Simulation summary

[PET-OMAD-S+D3(BJ) (machine-learned potential)] tetragonal YSc2InN4 (I-4m2): stiffness matrix element C44 = 127.0 GPa, isotropic Poisson ratio (VRH) = 0.225, longitudinal wave velocity of the polycrystalline aggregate = 7.670 km/s, shear sound speed (polycrystalline) = 4.571 km/s, Debye temperature from elastic constants = 657.2 K
[WC] Hg2O (Pn-3m) (remark: doubtful): density of states within about 0.2 eV of the Fermi energy = 0.221 states/eV per atom
[HSE06@PBE] vacancy-ordered double perovskite Cs2SnCl6, -3% biaxial strain in the (001) plane: computed bandgap = 3.79 eV; vs measured: unstrained Cs2SnCl6 (Fm-3m): optical gap 4.89 eV (powder, diffuse reflectance)
[GGA-PBEsol] GdIr3 (R-3m): density of states within about 0.4 eV of the Fermi energy = 0.933 states/eV per atom, spin polarization P close to the Fermi level = 2.27 %, highest spin magnetic moment among all atomic sites = 6.795 μ_B
[r²SCAN] rhombohedral Ga3Al2N5 (R3m), +0.75% biaxial strain in the (0001) plane: hole effective mass (harmonic mean over directions) = 0.573 mₑ, E_strained − E_unstrained = 1.816 meV/atom, direction-averaged in-plane stress σip (positive for tension) = 3.621 GPa
[PBE+D3(BJ)-ATM] tetragonal MgZnO2 (P-4m2), at 15 GPa: volume per atom = 10.2 Å3/atom
[revPBE] orthorhombic RuPd2Ni3Si3 (Amm2), +3% biaxial strain in the (001) plane: volume per atom = 13.2 Å3/atom
[GGA-PBE] tetragonal BaSrTiSnO6 (P4_2/mmc) (remark: doubtful: the cells may differ in a second way, such as a distortion that only some of them made, so their differences needn't come from the stated change): volume per atom = 13.5 Å3/atom
[PW91] B2 TiNi: volume per atom = 13.6 Å3/atom; vs measured: TiNi (P21/m): volume 13.70 Å³/atom (diffraction)
[r²SCAN] cubic Ba2SrIrO6 (Fm-3m), -2% uniaxial strain along [001] (remark: not the ground state): highest spin magnetic moment among all atomic sites = 1.649 μ_B
[DFT-LDA] C15 NaAu2: N(EF) = 0.220 states/eV per atom
[LAK] tetragonal Sr2TiRuO6 (I4/m), -1.6% biaxial strain in the (001) plane: density of states within about 0.2 eV of the Fermi energy = 0.218 states/eV per atom, spin polarization P close to the Fermi level = -100 %, highest spin magnetic moment among all atomic sites = 1.482 μ_B
[GGA-PBEsol] VMo2N3 (P-6m2): computed bandgap = 0.00 eV
[MACE-MPA-0 (machine-learned potential)] tetragonal K2SnBr6, -1% uniaxial strain along [100]: E_strained − E_unstrained = 0.103 meV/atom, longitudinal stress in uniaxial tension (+) or compression (−) = -0.092 GPa
[GGA-PBEsol] tetragonal RhCuAl4 (I422), +2% uniaxial strain along [001]: computed bandgap = 0.00 eV
[GGA-PBE] tetragonal GeSi3 (P-4m2), +3% biaxial strain in the (100) plane: volume per atom = 22.3 Å3/atom